When ordered CoSi0.5Ge0.5 (P2_1) is calculated with LDA, the E_form is -0.53 eV atom⁻¹.
We ran AM05 on a (100)-oriented surface of In2GaSb3 (Imm2) (9.0 Å film) and found that its ionization potential is 4.43 eV.
When Al5AsSb4 (R3m) is calculated with PBE+D3, the calculated widest gap in the density of states around EF is 0.431 eV and the calculated ε(lowest unoccupied) − ε(highest occupied) is 0.431 eV.
We ran LDA on a neutral H interstitial in GaAl5N6 (Cm) (36-atom cell) and found that its net spin magnetisation per cell is 0.926 μB and its maximum local spin moment is 0.237 μB.
We ran PBE+D3(BJ) on ordered W0.5Mo0.5Se1.75Te0.25 (Pm) and found that its hole effective mass mh* harmonically averaged over directions is 0.924 m₀.
We ran r2SCAN+D3(BJ) on a neutral vacancy on the tantalum sublattice (8-fold site) in Ta2Se (P4/nmm) (24-atom cell) and found that its mean outward displacement of first-shell atoms from the defect site is -0.047 Å and its maximum atomic displacement in the host lattice is 0.119 Å.
When a (110)-oriented surface of chalcopyrite-type zinc tin phosphide (4.0 Å film) is calculated with vdW-DF-cx, the surface energy per unit area is 0.79 J m⁻².
When a niobium atom occupying a tin lattice site in TiSn3S8 (R-3m) (1 in 12) is calculated with r2SCAN+rVV10 (remark: doubtful), the ΔE_sub is -1.77 eV.
When a two-dimensional structure of CaSiTe3 (R3m) (2 layers) is calculated with rev-vdW-DF2, the mean NN distance is 2.908 Å, the out-of-plane distance between the outermost atoms is 18.38 Å and the mean interlayer d-spacing is 10.78 Å.
We ran optB88-vdW on a two-dimensional structure of 2H-molybdenum ditelluride (P6_3/mmc) (4 layers) and found that its calculated lowest direct bandgap is 1.036 eV. In the lab, bulk MoTe2 (P63/mmc) shows a smallest direct gap of 1.03 eV (room-temperature photoluminescence).
We ran PBE on a neutral germanium interstitial in Ge7Si5 (Cm) (36-atom cell) and found that its maximum atomic displacement in the host lattice is 0.228 Å.
We ran HSE06@PBE on a (11-20)-oriented surface of Ba2OS (P3m1) (6.9 Å film) and found that its ionization potential is 4.55 eV.
When tungsten digermanide (I4/mmm) is calculated with PBE, the mean atomic volume is 15.4 Å3/atom.
We ran AM05 on a titanium atom occupying a scandium lattice site in Sc4Ir7Si6 (Im-3m) (1 in 8) and found that its electronic DOS in a window of about ±0.4 eV centered on the Fermi energy is 0.441 states/eV per atom.
When a neutral As vacancy in cubic BAs (F-43m) (54-atom cell) is calculated with HSE06 (remark: doubtful), the net spin magnetisation per cell is 1 μB.
We ran r2SCAN on a (11-20)-oriented surface of TiW2CN2 (P-6m2) (5.7 Å film) and found that its electron work function is 4.40 eV.
We ran PBE on ordered Sn0.5Si0.25Ge0.25 (Imm2) and found that its crystal density is 4.867 g cm⁻³, its mean NN distance is 2.540 Å, its a is 4.334 Å, its cell length b is 14.20 Å, its unit cell dimension c is 7.497 Å and its average distance between Ge and its 4 nearest neighbours is 2.608 Å.
When a phosphorus atom occupying a sulfur lattice site (8-fold site) in KCu4S3 (P4/mmm) (1 in 12) is calculated with SevenNet-l3i5 (machine-learned potential), the ΔE_sub is -0.08 eV.
When a (001)-oriented surface of ε-iron monosilicide (8.9 Å film) is calculated with PBEsol (remark: doubtful), the calculated energy gap is 0.00 eV. Experimentally, bulk FeSi (ε, B20, P213) has a band gap of 0.06 eV.
We ran r2SCAN on A15 niobium-germanium and found that its a is 5.144 Å. Experimentally, Nb3Ge (Pm-3n) has a = 5.167 Å (Cr3Si type, Ge-rich limit of homogeneity range).
We ran LDA on a (100)-oriented surface of CuAl5 (Cmmm) (5.9 Å film) and found that its calculated energy gap is 0.00 eV.
When a sheet of GaSe is calculated with LDA, the conduction band minimum below the vacuum level is 4.04 eV.
When a two-dimensional structure of TiFeI6 (R3) (1 layer) is calculated with rVV10, the conduction band minimum below the vacuum level is 5.15 eV.
When Ti6V3WSi6 (P312) is calculated with optB88-vdW, the E_form is -0.62 eV atom⁻¹.
When a two-dimensional structure of lead monoxide (Pmn2_1) (3 layers) is calculated with LDA, the ionization potential is 4.93 eV.
We ran HSE06@PBE on a neutral O vacancy in MgZnO2 (R-3m) (28-atom cell) and found that its calculated widest gap in the density of states around EF is 3.367 eV and its calculated ε(lowest unoccupied) − ε(highest occupied) is 3.367 eV. When Mg0.5Zn0.5O (alloy) is measured, the band gap is 4.5 eV (film).
When a sheet of ZnGeCl6 (C2) (2 layers) is calculated with HSE06@PBE, the ionization potential is 8.69 eV.
We ran HSE06 on a (11-20)-oriented surface of Ga2AlAs2Sb (P3m1) (10.4 Å film) and found that its ionization potential is 5.29 eV.
When Fe3Ge (Pm-3m) is calculated with r2SCAN, the electronic DOS in a window of about ±0.2 eV centered on the Fermi energy is 0.406 states/eV per atom, the average Fermi velocity is 5.180 10⁵ m/s, the spin polarization near EF is 9.28 % and the maximum local spin moment is 2.708 μB. Measurements on Fe3Ge (Pm-3m) find an ordered moment of 2.2 μB (for Fe, magnetization and Mossbauer spectroscopy).
We ran r2SCAN on a two-dimensional structure of GeBi2Te4 (R-3m) (1 layer) and found that its conduction band minimum below the vacuum level is 4.20 eV.
When a neutral Mg interstitial in CaMg14Nb (P-6m2) (48-atom cell, from the pure elements) is calculated with PBEsol, the defect formation enthalpy ΔHf is 1.44 eV.
When Cs2SnBr3I3 (Fmm2) is calculated with PET-OMAD-S (machine-learned potential), the highest Γ-point phonon frequency of the simulation cell is 196.3 cm^-1.